orthorhombic Hf₂TiC₃ (001) surface (#71), 9.6-Å-thick slab | PBE | work function φ 3.21 eV
Ni (Fm-3m), (111) surface, 10.0 Å film | PBE | work function φ 5.11 eV [experiment: work function 5.35 eV (fcc, (111) face)]